In the lab, CrMn2O6Sb (P21/c) shows an ordered moment of 4.8 μB (for Mn, 2 K, neutron powder diffraction). We ran r2SCAN+U on perovskite CrMn$_{2}$O$_{6}$Sb and found that its largest local moment is 4.21 Bohr magnetons, its net magnetization is 0.00 T and its energy change from FM to the most stable non-FM ordering is -20 meV per magnetic atom.
When the nickel gallium silicide Ni$_{4}$GaSi$_{7}$ (No. 215) is calculated with PBEsol, the shear modulus is 63 GPa and the tensile modulus is 166 GPa.
We ran r²SCAN on the (2-1-12) facet of titanium copper oxide Ti$_{6}$Cu$_{8}$O$_{3}$ (No. 147) and found that its surface energy per unit area is 1.5 J/m^2.
We ran the study of doping limits (r2SCAN, against HSE06's band edges) on AlGaRbS$_{4}$Tl (No. 15) and found that its n-type doping limit below the conduction band minimum is 0.90 eV.
When Al$_{4}$CaO$_{16}$PbSi$_{4}$ (No. 147) is calculated with HSE06, the calculated smallest direct gap is 6.09 eV.
When the (100) facet of magnesium titanium oxide Mg$_{26}$TiO$_{27}$ (No. 225) is calculated with r²SCAN, the WF is 2.0 eV.
We ran r2SCAN+rVV10 on chalcopyrite cadmium tin arsenide and found that its net magnetization is 0.0 Bohr magnetons per atom.
We ran r²SCAN on the (100) surface of Sr2TaN3 (Cmc21) and found that its IP is 2.3 eV.
When Tl7Pb15Bi5O (R3m) is calculated with r2SCAN+rVV10, the shear modulus is 6 GPa and the tensile modulus is 18 GPa.
When Al$_{3}$Cu$_{2}$PdRhZn (No. 160) is calculated with HSEsol, the ΔE$_{f}$ is -0.7 eV atom⁻¹.
When Y$_{5}$Co$_{4}$Al$_{3}$ intermetallic (No. 6) is calculated with r²SCAN, the volumetric mass density is 5.36 g/cm3, the E$_{coh}$ per atom is 4.43 eV atom⁻¹ and the electronic density of states at the Fermi level N(E$_{F}$) is 0.555 per eV per atom.
As measured, NiZn (P4/mmm) has a volume of 12.19 Å³/atom (diffraction). We ran r²SCAN on β1-NiZn and found that its atomic volume is 12 Å³ per atom.
We ran r²SCAN on ordered Hg$_{0.25}$Cd$_{0.75}$O (No. 65) and found that its net magnetization is 0.0 Bohr magnetons per atom.
We ran the study of a molecule's splitting in DFT (r2SCAN, on a path from the gas that only a learned potential relaxed) on the (10-1) facet of scandium hafnium nitride ScHf$_{5}$N$_{3}$ (No. 12) (remark: on (10−1)) and found that its r2SCAN H$_{2}$(g) dissociative chemisorption barrier is 0 eV.
We ran r2SCAN+rVV10 on the radium hafnium nitride RaHfN$_{2}$ (No. 64) and found that its atomic volume is 21 Å³ per atom.
When the yttrium indium selenide Y$_{3}$InSe$_{6}$ (No. 36) is calculated with r²SCAN, the ion-clamped dielectric constant (r²SCAN) is 7.12.
We ran r²SCAN on the cobalt osmium silicide CoOs$_{3}$Si$_{6}$ (No. 116) and found that its shear modulus is 104 GPa and its tensile modulus is 270 GPa.
We ran r2SCAN+rVV10 on Ga2Te3 (I-4) and found that its atomic volume is 31 Å³ per atom.
When GaAs (F-43m) is measured, the volume is 22.59 Å³/atom (diffraction). We ran r²SCAN on wurtzite gallium arsenide and found that its atomic volume is 23 Å³ per atom.
We ran r²SCAN on the nickel cobalt oxide Ni$_{2}$CoO$_{6}$ (No. 58) and found that its largest local moment is 0.64 Bohr magnetons, its net magnetization is 0.15 T, its magnitude of the spin polarisation of the Fermi-level density of states is 94 % and its energy change from FM to the most stable non-FM ordering is 13 meV per magnetic atom.
We ran r²SCAN on TiCu$_{2}$Zn intermetallic (No. 225) and found that its volumetric mass density is 7.64 g/cm3, its decomposition energy ΔE$_{d}$ (compound minus competing phases) is -24 meV/atom, its E$_{coh}$ per atom is 3.68 eV atom⁻¹ and its electronic density of states at the Fermi level N(E$_{F}$) is 0.39 per eV per atom.
When the lanthanum beryllium oxide La$_{2}$BeO$_{4}$ (No. 187) is calculated with r2SCAN+rVV10, the volumetric mass density is 5.56 g/cm3, the decomposition energy ΔE$_{d}$ (compound minus competing phases) is 278 meV/atom and the E$_{coh}$ per atom is 6.65 eV atom⁻¹.
When CO$_{3}$Ti$_{3}$ (No. 11) is calculated with r²SCAN, the volumetric mass density is 4.54 g/cm3, the decomposition energy ΔE$_{d}$ (compound minus competing phases) is 27 meV/atom, the E$_{coh}$ per atom is 6.86 eV atom⁻¹ and the electronic density of states at the Fermi level N(E$_{F}$) is 0.25 per eV per atom.
When GaVO$_{4}$ (gallium vanadate) (No. 12) is calculated with r²SCAN, the bulk modulus B is 161 GPa.
When Ca$_{2}$Ir$_{2}$Al intermetallic (No. 71) is calculated with r²SCAN, the atomic volume is 20 Å³ per atom.
We ran r²SCAN on C$_{9}$GdHf$_{16}$N$_{36}$V (No. 156) and found that its atomic volume is 12 Å³ per atom.
We ran r²SCAN on GeHfO$_{5}$Rb$_{2}$ (No. 63) and found that its volumetric mass density is 6.13 g/cm3, its decomposition energy ΔE$_{d}$ (compound minus competing phases) is -15 meV/atom and its E$_{coh}$ per atom is 5.43 eV atom⁻¹.
We ran r2SCAN+rVV10 on the tantalum tungsten sulfide Ta$_{3}$WS$_{8}$ (No. 28) and found that its barrier height for layer gliding is 0.18 meV Å⁻² and its sliding barrier ΔE$_{slide}$ (larger value if there are two inequivalent gaps) is 0.18 meV Å⁻².
We ran r2SCAN+U on a neutral Mo vacancy in Er8WMo7O24 (P1) (remark: 4f moments left out) and found that its vacancy-induced Δμ$_{tot}$ is 0.00 Bohr magnetons.
When the aluminum niobium oxide Al$_{4}$Nb$_{3}$O$_{14}$ (No. 2) is calculated with r²SCAN, the atomic volume is 10 Å³ per atom.
When the barium bismuth telluride Ba$_{4}$Bi$_{2}$Te (No. 122) is calculated with r2SCAN+rVV10, the shear modulus is 18 GPa and the tensile modulus is 45 GPa.
We ran HSE06+D3 on GeLaSe$_{3}$ (No. 148) and found that its calculated smallest direct gap is 1.87 eV, its calculated band gap with SOC is 1.78 eV, its volumetric mass density is 5.30 g/cm3 and its decomposition energy ΔE$_{d}$ (compound minus competing phases) is 163 meV/atom.